First-principles data

Calculations on In2Al2PBi3 (P-4m2) with LDA yield a ΔHf of 0.0 eV/atom. Calculations on ZnMnLa6N2 (I4/mmm) with HSE03 (remark: doubtful) yield a K0 of 46 GPa. With mBEEF, we obtain for Ca3MgCdAl (I4/mmm) a ΔHf of -0.2 eV/atom. With HSE06, we obtain for TlBa2SbO6 (I4/m) (at 4 GPa) a wavenumber of the lowest-lying optical phonon at the Brillouin zone centre (negative if imaginary) of 41.50 cm-1. Experiment gives GaS (3-layer polytype, R-3m) a band gap of 2.55 eV (film, room-temperature photoluminescence). With HSE06+D3(BJ), we obtain for GaS (R-3m) (-0.5% uniaxial strain along [0001]) a calculated Eg of 2.4 eV. With GFN1-xTB (tight binding), we obtain for Si2CN4 (Aea2) a wavenumber of the lowest-lying optical phonon at the Brillouin zone centre (negative if imaginary) of 121.5 cm-1. With HSE06, we obtain for W5Nb3 (P4/mmm) an atomic volume of 16 Å3/atom. With LDA, we obtain for TePI (P3m1) a stiffness matrix element C13 of 15.52 GPa, a stiffness matrix element C33 of 35.63 GPa, a stiffness matrix element C44 of 14.50 GPa and a ν_VRH of 0.239. With PBEsol, we obtain for Ta2Ba2O7 (C2/m) an arithmetic mean of the Voigt and Reuss shear moduli of 18.41 GPa, an aggregate Young's modulus Y (VRH) of 51.27 GPa, a ν_VRH of 0.392, a speed of sound (longitudinal, polycrystalline) of 4.234 km/s and a polycrystalline transverse sound velocity of 1.782 km/s. Calculations on ordered Ta0.5Nb0.5Pd (P4/mmm) with SevenNet-0 (machine-learned potential) yield an atomic volume of 17 Å3/atom. Calculations on B2AsP (P-4m2) with HSE06 yield a calculated Eg of 1.8 eV. Calculations on Hg3STe2 (Imm2) with PET-OMAD-S (machine-learned potential) yield a wavenumber of the lowest-lying optical phonon at the Brillouin zone centre (negative if imaginary) of 15.29 cm-1. Calculations on NaPtPS4 (I4/mcm) with optB88-vdW yield a directionally averaged hole effective mass (harmonic mean) of 1.517 mₑ. With r2SCAN, we obtain for Na2TaBiO6 (R3) (-0.8% biaxial strain in the (0001) plane) a calculated lowest direct bandgap of 2.195 eV. Calculations on Sn2HfSiO6 (R3) with r²SCAN+rVV10 (remark: without LO-TO splitting) yield a highest phonon wavenumber at q = 0 (without LO–TO splitting) of 717 cm-1. Calculations on W3Rh2Pt (P4/mmm) with r²SCAN+SOC yield an atomic volume of 15 Å3/atom. Calculations on CuNiRhZr (Pmmm) (+4.5% uniaxial strain along [001]) with HSE06 yield a density of states within about 0.2 eV of the Fermi energy of 0.147 states/eV per atom, a strain energy of 14.71 meV atom⁻¹ and an applied uniaxial stress (σ > 0 for tension) of 7.101 GPa. Calculations on AgAuCd2 (Fm-3m) with HSE06 (remark: doubtful: it includes the strain energy of another functional's geometry) yield a ΔHf of -0.2 eV/atom. With PBEsol, we obtain for CoPt2W (Cmmm) an atomic volume of 14 Å3/atom. Calculations on TiSnSSe3 (P3m1) with LDA (remark: doubtful: it includes the strain energy of another functional's geometry) yield a ΔHf of -0.7 eV/atom. With HSE06, we obtain for Fr3CsPt2H4 (Amm2) (+3% biaxial strain in the (100) plane, other dimensions held) a wavenumber of the lowest-lying optical phonon at the Brillouin zone centre (negative if imaginary) of 12.62 cm-1. Calculations on GaCaN (P4/nmm) with r2SCAN yield a K0 of 84 GPa. Calculations on Heusler VGaFe2 with r2SCAN (remark: without LO-TO splitting) yield a highest phonon wavenumber at q = 0 (without LO–TO splitting) of 316 cm-1. Calculations on Rh2LaSi2N (I4/mmm) (+4.5% biaxial strain in the (100) plane, other dimensions held) with rev-vdW-DF2 yield a density of states within about 0.2 eV of the Fermi energy of 0.416 states/eV per atom. With HISS, we obtain for InGa3S2Se4 (Cm) (remark: doubtful: it includes the strain energy of another functional's geometry) an energy relative to the composition-weighted average of In2SSe2 and Ga2SSe2 in their I41md forms of 0.752 meV atom⁻¹. With HSE06, we obtain for La2Mg (Cmcm) (+0.5% biaxial strain in the (001) plane) a calculated Eg of 0.0 eV. With r2SCAN, we obtain for Sc4Mo4Sn3Ge (I4mm) (on the lattice of Sc4Nb4Sn3Ge) a wavenumber of the lowest-lying optical phonon at the Brillouin zone centre (negative if imaginary) of -92.61 cm-1. With LDA, we obtain for SnWTa2Se8 (P3m1) an atomic volume of 21 Å3/atom. With rMS-RPBEl, we obtain for Al8P3As4Sb (Pm) an atomic volume of 23 Å3/atom. Calculations on SnAgLaSr (F-43m) with MACE-MPA-0 (machine-learned potential) yield a wavenumber of the lowest-lying optical phonon at the Brillouin zone centre (negative if imaginary) of 60.57 cm-1. With AM05, we obtain for Mo5Ta3 (P-4m2) a calculated Eg of 0.0 eV. With HSE06, we obtain for BAl2P3 (Immm) (remark: without LO-TO splitting) a highest phonon wavenumber at q = 0 (without LO–TO splitting) of 364 cm-1.